Calculated properties

At the GGA-PBEsol level, MgFe$_{2}$O$_{4}$ (#74) shows a spin magnetic moment of Fe of 3.22 μ_B. Experiment gives MgFe2O4 (spinel, Fd-3m) an ordered moment of 2.48 μB (for Fe, Fe3+ on octahedral B site, 14 mol% Mg on A sites, neutron diffraction).

At the GGA-PBEsol level, tetragonal Pt$_{2}$Si shows a V/N of 15.3 Å³ per atom. In experiments on Pt2Si (I4/mmm), the volume is 15.49 Å³/atom (diffraction).